First-principles data

strontium actinium telluride (SrAc2Te7) (Cmmm)
functional: r2SCAN+rVV10, from the optical spectrum
ω_p,intra: 5.06 eV

silver bismuth iodide (AgBiI4) (P2/m)
functional: r2SCAN+D4
ΔE_f: -0.42 eV per atom

indium telluride (InTe) (R-3m)
functional: DFT-r2SCAN
m_e*: 0.15 m_0
experimental value: InTe (tetragonal, I4/mcm): electron mass 0.09 m_e

rock-salt BaO (Fm-3m)
functional: r2SCAN+rVV10
density: 6.06 g/cc
cohesive energy (E_coh): 5.37 eV per atom
experimental value: density 6.09 g/cm³ (halite, calculated from molar volume), cohesive energy 5.04 eV per atom (with the zero-point motion left in, extrapolated to 0 K, from enthalpies of formation and atomisation)

BaC4O4 (I4/mcm)
functional: r2SCAN, of the electrons alone, at long wavelengths
optical refractive index: 1.767
birefringence: 0.194

potassium indium oxide (KInO2) (R-3m)
functional: optB86b-vdW
calculated E_g (direct): 2.39 eV

LaTaON2 (I2_12_12_1)
functional: DFT-r2SCAN
ΔE_f: -2.23 eV per atom

GaBO2Te (C2)
functional: DFT-r2SCAN
mean atomic volume: 20.0 Å^3/atom

KAsS2 (Cc)
functional: DFT-r2SCAN
static dielectric constant: 10.4

calcium palladium phosphide (CaPd2P2) (I4/mmm)
functional: DFT-r2SCAN
solar-weighted absorptance of a planar surface: 51 %
−Re(ε)/Im(ε) at a wavelength of 800 nm: 0.08
reflectance at 800 nm: 44 %
luminous transmittance in daylight (10 nm film): 36 %
absolute reflectance anisotropy between polarizations at 800 nm: 21 points

CsCl-type RuAl
functional: DFT-PBEsol
ρ_el-ph (T = 300 K, lowest-resistivity direction): 6.59 μΩ cm
resistivity anisotropy ρ_max/ρ_min: 1.00
ρ(300 K) for 8 nm × 8 nm wire: 11.5 μΩ cm

MgIr2Al intermetallic (Fm-3m)
functional: DFT-r2SCAN
energy relative to the most stable decomposition products: -2 meV/atom
electronic DOS g(E_F): 0.23 per eV per atom